DFT results

[PET-MAD-S 1.6 (machine-learned potential)] PdPtH6 (space group R-3) (remark: without LO-TO splitting): highest zone-center phonon = 1911 cm-1
[PET-OMat-S (machine-learned potential)] Sr4Sc4In3Ga (space group I4mm), +2% uniaxial strain along [110], other dimensions held (remark: without LO-TO splitting): highest zone-center phonon = 207 cm-1
[DFT (PBEsol)] K2TlAsCl6 (space group R3) (remark: without LO-TO splitting): highest zone-center phonon = 255 cm-1
[rVV10] ZrS2 (space group P63mc) (remark: without LO-TO splitting): highest zone-center phonon = 332 cm-1 [experimental value: ZrS2 (P-3m1): highest zone-centre phonon = 335 cm⁻¹ (Raman at room temperature)]
[HSE06+D3(BJ)] 1T-vanadium(IV) telluride (space group P-3m1), -4.5% biaxial strain in the (0001) plane, other dimensions held (remark: without LO-TO splitting): highest zone-center phonon = 298 cm-1
[PET-OMAD-S (machine-learned potential)] TiRuAl6 (space group P4/mmm) (remark: without LO-TO splitting): highest zone-center phonon = 366 cm-1
[DFT (r2SCAN)] CaPdTe (space group F-43m) (remark: without LO-TO splitting): highest zone-center phonon = 192 cm-1
[DFT (PBEsol)] CsAcSeTe (space group R3m) (remark: without LO-TO splitting): highest zone-center phonon = 129 cm-1
[rev-vdW-DF2] Ag2CdTiS2Te2 (space group Fmm2) (remark: without LO-TO splitting): highest zone-center phonon = 392 cm-1
[HSE06+D3(BJ)] InGaBi2S2 (space group Cm) (remark: without LO-TO splitting): highest zone-center phonon = 297 cm-1
[hybrid DFT (HSE06)] CGe8Si3 (space group P3m1) (remark: without LO-TO splitting): highest zone-center phonon = 647 cm-1
[rVV10] OsOBr2 (space group Immm) (remark: without LO-TO splitting): highest zone-center phonon = 797 cm-1
[r²SCAN+D3(BJ)] WMo3SSe7 (space group P3m1), at 1.5 GPa (remark: without LO-TO splitting): highest zone-center phonon = 442 cm-1
[r²SCAN+D3(BJ)] CaSc2SnO6 (space group R3) (remark: without LO-TO splitting): highest zone-center phonon = 666 cm-1
[DFT (LDA)] Pb3SnSe4 (space group R-3m), -3% biaxial strain in the (0001) plane (remark: without LO-TO splitting): highest zone-center phonon = 167 cm-1
[hybrid DFT (HSE06)] AuSn2 (space group Pnnm), +3% biaxial strain in the (010) plane (remark: without LO-TO splitting): highest zone-center phonon = 155 cm-1